Calculated properties

We ran TASK on GaAl₂As₃ (I4̄m2, no. 119) and found that its computed band gap is 2.37 eV.

When WSnO4 (Pnna) is measured, the band gap is 1.7 eV (α, approximate). We ran PBEsol on α-WSnO₄ and found that its computed band gap is 0.86 eV.

We ran WC on ZrNb2N3 (Immm) and found that its computed band gap is 0.00 eV.

When PbVO₃ (P4mm, no. 99) (collinear AFM, moments changing sign from one (110) plane to the next) is calculated with HSE06, the computed band gap is 2.93 eV.

When MgO (magnesia, Fm-3m) is measured, the band gap is 7.8 eV. When SOD-MgO is calculated with HSE06, the computed band gap is 4.44 eV.

When an atomically thin sheet of PbSnSe₃ (-1.2% in-plane uniaxial strain perpendicular to the shortest lattice vector) is calculated with LDA (VWN), the computed band gap is 0.00 eV.

We ran PBEsol on GeSSe (C2, no. 5) (ordered, space group I212121) and found that its computed band gap is 1.56 eV.

We ran HSE06@PBE on Li₃Ag₃I₅Br (P3m1, no. 156) and found that its computed band gap is 2.55 eV.

We ran PBEsol on Al₃NAs₂ (Imm2, no. 44) and found that its computed band gap is 0.00 eV.

When VSnS₄ (P2/m, no. 10) (biaxially strained by -3% in the (100) plane) is calculated with PBE+D3(BJ), the computed band gap is 0.00 eV.

Experimentally, GaAlO3 (alloy, R-3c) has a band gap of 6.45 eV (film, XPS energy-loss onset). When GaAlO₃ (R3̄, no. 148) (biaxially strained by -0.75% in the (0001) plane) is calculated with HSE06@PBE, the computed band gap is 5.61 eV.

When MnGa (P4/mmm) (on the lattice of TiGa) is calculated with WC, the computed band gap is 0.00 eV.